Calculated properties

Formula; Space group; System; Theory; Result; experimental value
hexagonal TaSi₂; -; -1% uniaxial strain parallel to [112̄0]; MACE-MPA-0 (machine-learned potential); cell volume per atom 14.4 A^3/atom; unstrained TaSi2 (P6422): volume 14.47 Å³/atom (diffraction)
Sn4Ge10SiC; P1; -2.25% biaxial strain in the (001) plane, other dimensions held; PET-OMAD-S (machine-learned potential); "E_strained − E_unstrained 11.62 meV atom⁻¹; half-trace of the in-plane stress tensor (compression negative) -3.682 GPa"; -